First-principles data

Task: estimate the GLLB-SC result for cubic BaTiO3 in Pm-3m (remark: doubtful).
Answer: direction-averaged hole mass mh (harmonic mean) 1.958 mₑ

Task: estimate the DFT (PBE) result for willemite-II Si3N4 in I-43d (-1.5% biaxial strain in the (111) plane, other dimensions held).
Answer: static εr 9
In the lab, unstrained Si3N4 (amorphous) shows a static permittivity of 7.4 (293 K).

Q: What does DFT-LDA give for FeScGe in No. 189 (ferromagnetic)?
A: The average DOS within approximately ±0.4 eV of the Fermi level is 1.028 states/eV per atom, the spin polarisation in the vicinity of the Fermi level is -47.03 % and the largest on-site spin moment is 1.630 μB.
In experiments on FeScGe (hexagonal Fe2P-type, P-62m), the ordered moment is 0.53 μB (single crystal, for Fe, 4 K, single-crystal neutron diffraction).

Q: What does PET-OMat-S (machine-learned potential) give for LaMnAsBi in No. 139?
A: The single-crystal elastic constant C44 is 38.49 GPa, the Poisson's ratio (Voigt–Reuss–Hill average) is 0.234, the longitudinal acoustic velocity (polycrystalline average) is 3.765 km/s, the polycrystalline shear wave velocity is 2.219 km/s and the elastic Debye temperature θD is 250.2 K.

Q: What does DFT (PBEsol) give for ZrSi₃C₄ in No. 156 (constrained to the TiSi₃C₄ lattice)?
A: The mean distance to the closest neighbouring atom is 1.894 Å and the mean distance between the zirconium site and the 4 closest atoms is 2.071 Å.

Q: What does HSE03 give for CFTS in No. 42?
A: The magnetic moment is 0.0 μB per atom.

Q: What does r2SCAN meta-GGA give for HMnO2 in Cmcm?
A: The average DOS within approximately ±0.2 eV of the Fermi level is 0.308 states/eV per atom, the spin polarisation in the vicinity of the Fermi level is 100 % and the largest on-site spin moment is 3.848 μB.

Task: estimate the DFT (PBEsol) result for Pd2NCl in P-4m2 (on the lattice of Pt2NCl).
Answer: G_Hill 26.21 GPa, VRH Young's modulus 73.18 GPa, single-crystal elastic constant C11 180.7 GPa, single-crystal elastic constant C12 51.63 GPa, single-crystal elastic constant C13 94.59 GPa and single-crystal elastic constant C33 250.7 GPa

Task: estimate the DFT (PBE) result for CuBa₂S₃ in No. 174 (external pressure of 3 GPa).
Answer: volume strain εV -8.445 %

Task: estimate the DFT (PBEsol) result for InAlSb2 in R3m (+1.5% biaxial strain in the (0001) plane, other dimensions held) (remark: without LO-TO splitting).
Answer: highest-frequency Γ mode without LO–TO splitting 300 1/cm

Q: What does r2SCAN+rVV10 give for MoNbS₄ in No. 160 (+1.6% [11̄00] uniaxial strain)?
A: The average DOS within approximately ±0.2 eV of the Fermi level is 0.410 states/eV per atom.

Task: estimate the r2SCAN meta-GGA result for a sheet of BiSn₃Sb₅Te₁₂.
Answer: formation energy per atom -0.2 eV/atom

Q: What does DFT-LDA give for Bi₂SnP₂I₂ in No. 160 (external pressure of 3 GPa)?
A: The volume is 27 Å³ per atom.

Task: estimate the PET-MAD-S 1.6 (machine-learned potential) result for GeSi₃O₈ in No. 10 (+3% [100] uniaxial strain).
Answer: E_strain 6.402 meV per atom and uniaxial stress (+ tensile, − compressive) 8.237 GPa

Q: What does MEAM (force field) give for L10 FePd in P4/mmm (at 5 GPa) (remark: without LO-TO splitting)?
A: The highest-frequency Γ mode without LO–TO splitting is 179 1/cm.

Task: estimate the rSCAN result for SnHf₂O₆ in No. 5.
Answer: volume 23 Å³ per atom